Computed values

Co1 Ni2 Si3 V3(111) surface in Pnma | r2SCAN | surface energy 2.55 J/m²
Al1 Fe2 in P3̄m1 | PBEsol | magnetic moment 1.37 μB per atom
Co1 Ge2 Ni2 in C2/m | r2SCAN | density 8.43 g/cm³ | energy above competing phases 143 meV/atom | cohesive energy 4.43 eV/atom | states at Fermi level 0.29 per eV per atom
Cd2 Ga3 P3 Se2 in Pca2₁ | r²SCAN+rVV10 | magnetic moment 0.00 μB per atom
Bi1 Ir1 Se5 Y1 in P2₁/m | r²SCAN+rVV10 | density 7.39 g/cm³ | energy above competing phases 56 meV/atom | cohesive energy 4.42 eV/atom
Hg4 Ni1 Pd5 in P4/mmm | r2SCAN (remark: the magnetic order is undecided) | magnetic moment 0.12 μB per atom
Ir1 Os1 Ti3 in P4/mmm | r2SCAN | magnetic moment 0.00 μB per atom
Ge5 Nb3 in I4̄2m | r2SCAN | formation energy -0.31 eV per atom
Co3Sn3As4 in P21/c | r²SCAN+rVV10 | volume 17.4 Å³ per atom
BiMnO2F in Cm | r²SCAN+rVV10 | volume 14.8 Å³ per atom
Nb1 Ni1 O5 Y1 in C2/c | r²SCAN+U | density 5.74 g/cm³ | energy above competing phases 71 meV/atom
O7 Si2 Ti2 in P2₁/c | r²SCAN+U | formation energy -3.15 eV per atom
Mg1 Ni5 Sc1 in R3m | r2SCAN | volume 12.8 Å³ per atom
CuIrO2 in P63/mmc | r2SCAN | magnetic moment 0.00 μB per atom
LTT La₂NiO₄ | r²SCAN+U | volume 13.7 Å³ per atom; vs measured: volume = 13.51 Å³/atom (diffraction)
CaMgBe4P4 in I-4m2 | r2SCAN | magnetic moment 0.00 μB per atom
BaFe3AsO7 in R-3m | r²SCAN+U | computed least direct gap 2.71 eV
Co3IrO6 in Ia-3 | r2SCAN | density 7.68 g/cm³ | cohesive energy 4.90 eV/atom | states at Fermi level 0.324 per eV per atom
As4 Co1 Ni3 Sc1 in P3m1 | r²SCAN+rVV10 | formation energy -0.51 eV per atom
N2 S2 Y2 Zr1 in P2₁/c | r²SCAN+rVV10 | formation energy -2.17 eV per atom
Fe4 Ni3 Pt1 Si16 in P4̄m2 | r2SCAN | formation energy -0.29 eV per atom
Nb2 Se5 Ta1 in P1 | r²SCAN+rVV10 | computed band gap 0.00 eV
KLiMgTe2 in I-4m2 | G0W0 with the Bethe-Salpeter equation (from r²SCAN) (remark: estimated for the indirect exciton, with the direct one at 3.83 eV) | computed optical gap by G0W0 and the Bethe-Salpeter equation 3.67 eV
Co6 In1 N3 in Pmmm | r2SCAN | magnetic moment 0.23 μB per atom